Computed values

AlSb [F-43m] by RPBE -> longitudinal sound velocity 4.60 km/s, S-wave velocity V<sub>S</sub> 2.69 km/s, Debye temperature θ<sub>D</sub> 281 K [experimental value: longitudinal speed of sound = 4.91 km/s, transverse speed of sound = 2.84 km/s, Debye temperature = 292 K (zincblende, 300 K)]
osmium tetraoxide (OsO<sub>4</sub>) [C2/c, no. 15] by B3LYP (remark: it relaxed far from the starting structure) -> calculated E<sub>g</sub>^dir 5.48 eV
cobalt titanium trioxide (CoTiO<sub>3</sub>) [R-3, no. 148] by HSE06+D3 (remark: D3 may have made this false) -> high-frequency dielectric constant 5.17 [experimental value: electronic permittivity = 4.08 (ilmenite, single crystal, along c, 300 K, far-infrared reflectivity fit)]
aragonite calcium carbonate [Pnma, no. 62] by DFT (r2SCAN) -> ε(0) 9.2 [experimental value: static permittivity = 8.18 (powder, coaxial line at 900 MHz)]
CsCl-type ScPd by BLYP -> V/N 18.9 Å³/atom [experimental value: volume = 17.69 Å³/atom (diffraction)]
SrMgSnSe<sub>4</sub> (strontium magnesium tin selenide) [Fdd2, no. 43] by DFT-LDA -> V/N 27.0 Å³/atom [experimental value: volume = 28.47 Å³/atom (293 K, diffraction)]
FeB-type lanthanum monosilicide [Pnma, no. 62] by revTPSS -> enthalpy of formation -0.82 eV per atom [experimental value: formation enthalpy = -130 kJ/mol, or -0.65 eV/atom (298 K)]
Ba2ZrS4 [I4/mmm], on the r2SCAN+rVV10 structure by evGW0 -> calculated E<sub>g</sub>^dir 2.13 eV
D022 titanium trialuminide by vdW-DF2 -> enthalpy of formation -0.39 eV per atom [experimental value: formation enthalpy = -146.4 kJ/mol (DO22, 298 K)]
Lu-Ag compound LuAg<sub>2</sub> [I4/mmm, no. 139] by OFR2 -> lattice constant a 3.606 angstrom, unit-cell parameter c 9.035 angstrom [experimental value: a = 3.628, c = 9.113 Å (MoSi2 type)]
cubic trihafnium tetranitride by r²SCAN+rVV10 -> cohesive energy 7.49 eV per atom
dodecacalcium hepta-aluminate (Ca<sub>12</sub>Al<sub>14</sub>O<sub>33</sub>) [I-4, no. 82] by LAK -> V/N 14.7 Å³/atom